{"formula": "MoRu2Al6 intermetallic", "sg": "Fmmm, orthorhombic", "xc": "SevenNet-l3i5 (machine-learned potential)", "lowest optical-branch frequency at the BZ center (negative for an imaginary mode) [1/cm]": -29.48}
{"formula": "CdBe7S5Se3", "sg": "P3m1", "xc": "r²SCAN", "hole conductivity effective mass (directional harmonic mean) [m_e]": 0.703}
{"formula": "WRh3", "sg": "Pm-3m", "experiment": "WRh3 (P63/mmc): volume 14.00 Å³/atom (diffraction)", "xc": "mBEEF", "mean atomic volume [Å^3/atom]": 13.8}
{"formula": "TiNbNi2Zn2 intermetallic", "sg": "P-3m1, trigonal", "case": "+1.5% equibiaxial strain in (0001)", "xc": "GGA-PBEsol", "DOS near E_F (about ±0.2 eV) [states/eV per atom]": 0.482, "strain energy per atom [meV/atom]": 5.905, "mean in-plane stress σ_∥ (positive = tensile) [GPa]": 5.380}
{"formula": "Pd5AuBi4 intermetallic", "sg": "Immm, orthorhombic", "case": "P = 6 GPa", "xc": "GGA-PBEsol", "DOS near E_F (about ±0.2 eV) [states/eV per atom]": 0.427}
{"formula": "NbCo", "sg": "Pnma", "xc": "r²SCAN", "density ρ [g/cm³]": 9.081, "mean distance to the closest neighbouring atom [angstrom]": 2.478, "lattice parameter a [angstrom]": 10.17, "b lattice parameter [angstrom]": 4.248, "lattice constant c [angstrom]": 5.141, "minimum pair distance r_min around Co sites [angstrom]": 2.432}
{"formula": "V10FeCo intermetallic", "sg": "I4/mmm, tetragonal", "xc": "GGA-PBEsol", "DOS near E_F (about ±0.4 eV) [states/eV per atom]": 1.101, "DOS spin polarization near E_F [%]": 2.76, "largest local magnetic moment (spin contribution) [μB]": 0.387}
{"formula": "As2WTe3", "sg": "P-3m1", "xc": "LDA (VWN)", "DOS near E_F (about ±0.4 eV) [states/eV per atom]": 0.526}
{"formula": "iridium gallium carbide (Ir3GaC)", "sg": "Pm-3m, cubic", "xc": "HSE", "ν_H": 0.429, "polycrystalline longitudinal sound velocity [km/s]": 4.599, "v_t (polycrystal) [km/s]": 1.625, "Debye temperature from elastic constants [K]": 232.4}
{"formula": "ordered Sc0.375Ga0.125Al0.5N", "sg": "Cm, monoclinic", "xc": "HSE", "minimum first-shell distance around Ga [angstrom]": 1.912, "maximum first-shell bond length around gallium [angstrom]": 2.028}
{"formula": "Co2Ni3Pt5Cu6 intermetallic", "sg": "P1, triclinic", "case": "P1 atomic arrangement with 62% mixed pairs", "xc": "GGA-PBEsol", "enthalpy of formation [eV atom⁻¹]": -0.02}
{"formula": "Bi (bismuth)", "sg": "Pnma, orthorhombic", "case": "P = 2 GPa", "xc": "LDA", "remark": "doubtful", "DOS near E_F (about ±0.2 eV) [states/eV per atom]": 0.459}
{"formula": "RuTaO4", "sg": "P2/c", "xc": "HSE", "largest local magnetic moment (spin contribution) [μB]": 0.744}
{"formula": "W3Ru3AgAl intermetallic", "sg": "Pmm2, orthorhombic", "xc": "r²SCAN", "remark": "doubtful: the cell is unstable against strain in DFT", "bulk modulus B [GPa]": 245}
{"formula": "magnesium chromium oxide (Mg3CrO6)", "sg": "R3, rhombohedral", "xc": "MACE-MPA-0 (machine-learned potential)", "lowest optical-branch frequency at the BZ center (negative for an imaginary mode) [1/cm]": 157.3}
{"formula": "ordered Ti0.8Zr0.2Se2", "sg": "P-3m1, trigonal", "xc": "LDA", "DOS near E_F (about ±0.4 eV) [states/eV per atom]": 0.395}
{"formula": "La2HfScGa4", "sg": "P4/mmm", "xc": "PET-OMAD-S (machine-learned potential)", "remark": "without LO-TO splitting", "highest phonon wavenumber at q = 0 (without LO–TO splitting) [1/cm]": 223}
{"formula": "zirconium nickel silicide (ZrNi2Si2)", "sg": "I4/mmm, tetragonal", "case": "(100) plane strained biaxially by +2%, remaining dimensions unchanged", "xc": "MACE-MPA-0 (machine-learned potential)", "strain energy per atom [meV/atom]": 11.86, "mean in-plane stress σ_∥ (positive = tensile) [GPa]": 6.536}
{"formula": "hafnium vanadium platinum selenide (HfVPt2Se8)", "sg": "P2/m, monoclinic", "case": "AFM, alternating (100) planes", "xc": "rVV10", "mean atomic volume [Å^3/atom]": 23.0}
{"formula": "S3 Se1 Sn2 Te2 V1", "sg": "Cm, monoclinic", "xc": "LDA", "remark": "doubtful", "DOS near E_F (about ±0.2 eV) [states/eV per atom]": 0.467}
{"formula": "TaMo3 intermetallic", "sg": "Fm-3m, cubic", "xc": "EAM (force field)", "bulk modulus B [GPa]": 257}
{"formula": "Ca1 H2 Se2", "sg": "P-3m1, trigonal", "case": "using the CaH2S2 cell parameters", "xc": "HSE", "calculated bandgap [eV]": 3.49}
{"formula": "Ni3Co4Al intermetallic", "sg": "P4/mmm, tetragonal", "xc": "GGA-PBEsol", "magnetic moment [Bohr magnetons per atom]": 0.92}
{"formula": "Bi1 O1 P1 Sr4", "sg": "I4mm, tetragonal", "xc": "vdW-DF-cx", "remark": "doubtful", "hole conductivity effective mass (directional harmonic mean) [m_e]": 0.284}
{"formula": "NbNi", "sg": "Pmma", "case": "+1.2% uniaxial strain along [001]", "xc": "PET-OMat-S (machine-learned potential)", "mean atomic volume [Å^3/atom]": 14.5}
{"formula": "C8H6N2S6", "sg": "P21/c", "case": "at 1 GPa", "experiment": "C8H6N2S6 (P21/c) at ambient pressure: volume 13.60 Å³/atom (150 K, diffraction)", "xc": "PET-OMat-S+D3(BJ) (machine-learned potential)", "mean atomic volume [Å^3/atom]": 12.2}
{"formula": "strontium manganese rhenium oxide (Sr2MnReO6)", "sg": "Fm-3m, cubic", "case": "P = 8 GPa", "xc": "BEEF-vdW", "remark": "doubtful", "DOS near E_F (about ±0.2 eV) [states/eV per atom]": 0.380, "DOS spin polarization near E_F [%]": -18.38, "largest local magnetic moment (spin contribution) [μB]": 2.978}
{"formula": "Ga2SbP", "sg": "Pmc21", "case": "on the lattice of Ga2AsP", "xc": "GAM", "calculated minimum direct band gap [eV]": 0.571}
{"formula": "strontium calcium magnesium oxide (SrCa4MgO6)", "sg": "C2/m, monoclinic", "xc": "r²SCAN", "optical transition energy (median) [eV]": 9.609}
{"formula": "B1 Cu3 S4", "sg": "I-42m, tetragonal", "xc": "BEEF-vdW", "enthalpy of formation [eV atom⁻¹]": -0.34}
{"formula": "Ni3AuIn2 intermetallic", "sg": "P6/mmm, hexagonal", "case": "-2.4% equibiaxial strain in (0001)", "xc": "LDA", "calculated bandgap [eV]": 0.00}
{"formula": "Mg2Sc2Ta", "sg": "I4/mmm", "xc": "revTPSS", "remark": "doubtful: it includes the strain energy of another functional's geometry", "enthalpy of formation [eV atom⁻¹]": 0.05}